Calculated properties

Calculations on ZrCu3S4 [P-43m] with DFT (LDA) yield a formation energy per atom of -0.67 eV atom⁻¹.

Calculations on hexagonal Zr12AlSi5C6 [P-62m] with DFT-PBEsol yield a mean atomic volume of 16.0 Å^3/atom.

Calculations on β-AgGaO2 with rSCAN yield a median optical transition energy E_med of 6.719 eV.

Calculations on Ruddlesden-Popper Ba2SnO4 [I4/mmm] with DFT (LDA) yield a hole conductivity effective mass (directional harmonic mean) of 1.627 m0 and a median optical transition energy E_med of 8.080 eV.

With DFT-HSE06, we obtain for tetragonal SiGe4C3 [I-42m] (+3% biaxial strain in the (100) plane) a unit-cell edge length c of 9.866 Å, a crystallographic density D_x of 5.074 g/cm³, a mean NN distance of 2.072 Å, a shortest Ge–X distance (X in the first shell) of 2.029 Å, a maximum distance from Ge to its first-shell neighbors of 2.303 Å and a strain component in the direction normal to (100) of -2.044 %.

Calculations on triclinic Co8P8Te5Se3 [P1] (-3% biaxial strain in the (001) plane, other dimensions held) with DFT-PBEsol yield a calculated minimum direct band gap of 0.475 eV.

Calculations on monoclinic Pd2Cu3Au3 [P2/m] with SCAN (remark: doubtful: it includes the strain energy of another functional's geometry) yield a formation energy per atom of -0.07 eV atom⁻¹.

With DFT-PBEsol, we obtain for tetragonal UAsS [P4/nmm] an electronic density of states near the Fermi level (within about 0.2 eV) of 1.641 states/eV per atom, a spin polarization near E_F of 78.24 %, a Voigt–Reuss–Hill shear modulus of 64.69 GPa, a Hill-averaged Young's modulus of 162.5 GPa, a second-order elastic constant C11 of 184.1 GPa and a second-order elastic constant C12 of 131.1 GPa.

Calculations on trigonal CoNiW2P4 [P-3m1] (at 1.5 GPa) with DFT-r2SCAN yield an electronic density of states near the Fermi level (within about 0.2 eV) of 0.307 states/eV per atom.

With DFT-PBEsol, we obtain for SrCaTi2N4 [P4mm] (remark: doubtful) an average high-frequency dielectric constant of 9.770 and a long-wavelength index of refraction (isotropic average) of 3.126.

Calculations on trigonal Pb7Bi2 [P-31m] with PET-MAD-S 1.6 (machine-learned potential) yield a formation energy per atom of 0.05 eV atom⁻¹.

With HSE06+D3(BJ), we obtain for orthorhombic C4H6N2Te2Ge [Pmmn] (at 4 GPa) a calculated minimum direct band gap of 2.797 eV.

Calculations on orthorhombic SrMg2O3 [Immm] with DFT-r2SCAN yield a hole conductivity effective mass (directional harmonic mean) of 0.922 m0.

Calculations on trigonal ZnBi2 [P-3m1] (+1.8% shear strain between [1-100] and [0001]) with DFT-r2SCAN yield a mean NN distance of 2.796 Å, a shortest Bi–X distance (X in the first shell) of 2.796 Å and a maximum distance from Bi to its first-shell neighbors of 3.066 Å.

With DFT-r2SCAN, we obtain for tetragonal LiCd2InSe4 [I-42m] (+3% biaxial strain in the (001) plane) a mean atomic volume of 28.1 Å^3/atom.

Calculations on rhombohedral Sr2LuIn3O8 [R-3m] with DFT-HSE06 (remark: doubtful) yield a hole conductivity effective mass (directional harmonic mean) of 2.506 m0.

With HSE06+D3(BJ), we obtain for triclinic C23H12F3NO6S4 [P-1] (at 2 GPa) (remark: doubtful: the cell isn't fully relaxed) an electron band mass of 4.10 m0.

Calculations on hexagonal MnSiN2 [P6_3/mmc] (on the lattice of MnCN2) with DFT-HSE06 yield a magnetic moment per atom of 1.08 μB per atom.

Calculations on monoclinic IrCo2Cu2Al5 [C2/m] with DFT (LDA) yield an electronic density of states near the Fermi level (within about 0.2 eV) of 0.475 states/eV per atom.

Calculations on InBi [P-6m2] with rev-vdW-DF2 yield a ⟨v_F⟩ of 9.274 10⁵ m/s.

With DFT-HSE06, we obtain for rhombohedral GaTlF6 [R-3] a calculated band gap E_g of 4.95 eV.

Calculations on orthorhombic KBa2BiO5 [Immm] (-1% biaxial strain in the (010) plane) with MACE-MPA-0 (machine-learned potential) yield a strain energy per atom of 1.835 meV atom⁻¹ and an average in-plane stress (tensile positive) of -1.497 GPa.

Calculations on orthorhombic Cd2Hg2SSe2Te [Amm2] with PET-OMat-S (machine-learned potential) yield a formation energy per atom of -0.35 eV atom⁻¹.

Calculations on tetragonal Y2Zn2In [P4/mbm] with PET-OMAD-S (machine-learned potential) yield a lowest Γ-point phonon frequency excluding acoustic modes (imaginary reported as negative) of 68.49 cm⁻¹.

With SCAN+rVV10, we obtain for trigonal MoVTe4 [P-3m1] (+1% biaxial strain in the (0001) plane) a largest on-site spin moment of 1.337 Bohr magnetons.

With B3LYP, we obtain for orthorhombic AgGaSe2 [Aem2] a calculated band gap E_g of 0.67 eV. Experiment gives AgGaSe2 (I-42d) a band gap of 1.8 eV.

With HISS, we obtain for trigonal Ba6NiAu [P-31c] (+0.75% shear strain between [1-100] and [0001]) an electronic density of states near the Fermi level (within about 0.4 eV) of 0.760 states/eV per atom.

With DFT-HSE06, we obtain for tetragonal GeSe2 [I-42d] an electron band mass of 0.67 m0.

Calculations on tetragonal Ti5Co4Al [P4/mmm] with DFT-PBEsol yield a formation energy per atom of -0.40 eV atom⁻¹.

With OFR2, we obtain for ThCr2Si2-type BaPd2As2 [I4/mmm] (at 3 GPa) a calculated band gap E_g of 0.00 eV. As measured, BaPd2As2 (I4/mmm) at ambient pressure has a band gap of 0 eV (a metal, no gap).

Calculations on CH3SiNO [Pnma] (+2% biaxial strain in the (001) plane, other dimensions held) with HSE06+BSE yield an electron–hole binding energy of the lowest direct excitonic state of 3.050 eV, a first bright exciton energy E_X of 6.091 eV and a refractive index at 589 nm including excitonic effects of 1.654.

Calculations on trigonal Pt3Ir2Co5 [P3m1] (+2.25% biaxial strain in the (0001) plane) with DFT-r2SCAN yield a magnetic moment per atom of 1.17 μB per atom.